Calculated properties

PBEsol+DMFT run on V₂HfSe₄ [Imma] finished: calculated energy band gap = 0.8 eV
LDA run on Ag₂RuSc₂ [I4/mmm] finished: mean density of states in a window of roughly ±0.4 eV centred on E_F = 0.418 states/eV per atom
evGW@r2SCAN run on SnPbY₂O₆ [R3̄], keeping the La₂PbSnO₆ lattice finished: calculated energy band gap = 4.3 eV
r2SCAN run on YSc3In4 [I4/mmm] finished: D_calc = 6.074 g/cc, mean NN distance = 3.170 Å, lattice parameter along the a axis = 6.590 Å, lattice constant c = 8.599 Å, mean Y-site bond distance (CN = 12) = 3.212 Å
GFN1-xTB (tight binding) run on h-boron nitride [P6₃/mmc], +3.6% shear deformation between [112̄0] and [0001] (remark: doubtful: differences from other cells or methods may come from unequal k-meshes, smearings or other settings; without LO-TO splitting) finished: highest-frequency Γ mode without LO–TO splitting = 1254 1/cm [expt.: unstrained BN (hexagonal, AA' stacking, P63/mmc): highest zone-centre phonon 1367 cm⁻¹ (infrared spectroscopy)]
PET-OMAD-S (machine-learned potential) run on Ti2Pt2SnSi [P-4m2] finished: atomic volume = 18 A^3/atom
rSCAN run on GaAlPAs [R3m], -1% uniaxial strain along [0001] finished: calculated smallest direct gap = 1.615 eV
HSE06 run on CrVB₂ [Amm2], at 2.5 GPa finished: lowest q = 0 optical phonon frequency ν_opt (minus sign if imaginary) = 280.9 1/cm
HSE06 run on Hf₂SrBa₂O₇ [I4/mmm] finished: calculated smallest direct gap = 5.335 eV
SOGGA11 run on PtBa₃O₄ [I4/mmm] finished: E_f = -1.6 eV per atom
r2SCAN run on KP₃ [I4/mcm] finished: lowest q = 0 optical phonon frequency ν_opt (minus sign if imaginary) = 26.53 1/cm, relative permittivity ε_r (electronic contribution, averaged over directions) = 5.133, polarization-averaged long-wavelength refractive index = 2.266
r2SCAN run on orthorhombic indium orthovanadate finished: atomic volume = 14 A^3/atom [expt.: volume 13.53 Å³/atom (diffraction)]
DD-PBE0 run on Tl₂AsF₅ [I4mm] finished: calculated energy band gap = 6.3 eV
HSE06 run on Nb₂Zr₃HfN₆ [P6̄m2] finished: atomic volume = 11 A^3/atom
PBEsol run on Ag2Cu2TiSe4 [I-42m] finished: average electron effective mass = 0.61 m_0
r2SCAN+SOC run on TaSi3CGe3 [R3m] finished: mean density of states in a window of roughly ±0.2 eV centred on E_F = 0.366 states/eV per atom
PET-OMat-S (machine-learned potential) run on Ti3Mo2Pt [P4/mmm] finished: E_f = -0.4 eV per atom
LDA run on MoV₄ [R3̄m], at 12 GPa finished: mean density of states in a window of roughly ±0.2 eV centred on E_F = 1.290 states/eV per atom
r2SCAN run on In2Al5P3As4 [R3m], -4.5% uniaxial strain along [0001] (remark: without LO-TO splitting) finished: highest-frequency Γ mode without LO–TO splitting = 478 1/cm
SCAN run on AlIn₂N₃ [P3̄m1], biaxial ε_∥ = -2.4%, (0001) plane finished: ΔE vs. the undeformed cell = 23.13 meV per atom, average in-plane normal stress (+ tensile, − compressive) = -13.35 GPa
HSE06 run on Ta₂HfN [P4/nmm], at 2 GPa finished: atomic volume = 15 A^3/atom
OFR2 run on GaTa₂C [R3m] finished: mean density of states in a window of roughly ±0.2 eV centred on E_F = 0.342 states/eV per atom, average electron speed at the Fermi level = 5.507 10⁵ m/s
r2SCAN run on Ru₂ZrSi₂ [I4/mmm], keeping the ZrNi₂Si₂ lattice finished: mean density of states in a window of roughly ±0.2 eV centred on E_F = 0.605 states/eV per atom, polarization-averaged intraband plasma energy = 6.140 eV, Drude plasma frequency for light polarized in the basal plane = 5.612 eV, free-carrier plasma energy in the c direction = 7.079 eV, directionally averaged resistivity–mean free path product = 7.887 10⁻¹⁶ Ω m², basal-plane ρλ = 8.728 10⁻¹⁶ Ω m²
HSE06 run on Pd₃Mg₂As [R3̄m] finished: calculated energy band gap = 0.0 eV
PBEsol run on tricalcium dinitride [P3̄m1] finished: lowest q = 0 optical phonon frequency ν_opt (minus sign if imaginary) = 121.1 1/cm
r2SCAN run on Li2SiO3 [Cmc21] finished: lattice thermal conductivity at 300 K, averaged over x, y and z = 11.95 W/(m K), lattice thermal conductivity (κ_xx + κ_yy + κ_zz)/3 at 300 K with one isotope per element = 12.08 W/(m K)
PET-OMat-S (machine-learned potential) run on In8PAs6Sb [R3m] finished: G_VRH = 24.42 GPa, Hill Young's modulus E_H = 62.47 GPa, C11 = 83.98 GPa, C12 = 30.48 GPa, C13 = 26.09 GPa, C33 = 91.52 GPa
MS0 run on Cd₃PbSe₂Te₂ [Amm2] finished: calculated energy band gap = 1.1 eV
LDA run on Cu2PS4 [I-42m] finished: mean density of states in a window of roughly ±0.2 eV centred on E_F = 0.933 states/eV per atom
MACE-MPA-0 (machine-learned potential) run on Ruddlesden-Popper Ba2SnO4 [I4/mmm] finished: atomic volume = 17 A^3/atom [expt.: volume 16.17 Å³/atom (diffraction)]
HSEsol run on CrRbF₆ [R3̄], (0001) in-plane biaxial strain of -3.6%, no out-of-plane cell relaxation finished: lowest q = 0 optical phonon frequency ν_opt (minus sign if imaginary) = -206.3 1/cm
PBEsol run on AlCu₂Y₃ [P4/mmm] finished: lowest q = 0 optical phonon frequency ν_opt (minus sign if imaginary) = 76.85 1/cm